At the rMS-RPBEl level, Ti4NiCu3 in P4mm shows a formation energy of -0.2 eV per atom.
At the evGW0@r2SCAN level, ScGe2InSeS4 in Cm shows a theoretical smallest direct gap of 1.625 eV.
According to DFT-LDA, PdRh3 in P4/mmm (remark: doubtful: it includes the strain energy of another functional's geometry) has a formation energy of 0.1 eV per atom.
According to GGA-PBEsol, CuAuSn in I4/mmm has a lowest optical phonon at the zone centre (negative if imaginary) of 40.50 cm⁻¹.
At the GGA-PBEsol level, Li2AcAlTe2SeS in Cm shows a longitudinal speed of sound in a polycrystal of 3.605 km/s, a transverse speed of sound in a polycrystal of 1.997 km/s and an elastic Debye temperature of 227.9 K.
At the r²SCAN level, BaMg2Sb2 in I4/mmm shows a formation energy of -0.9 eV per atom.
At the vdW-DF3-opt2 level, B1 InAs (-1% biaxial strain in the (001) plane) shows a volume of 23 Å³ per atom. When unstrained InAs (F-43m) is measured, the volume is 27.79 Å³/atom (diffraction).
At the GW (G0W0 from r2SCAN) level, CdScAlSe3Te in P1 shows a theoretical smallest direct gap of 3.229 eV.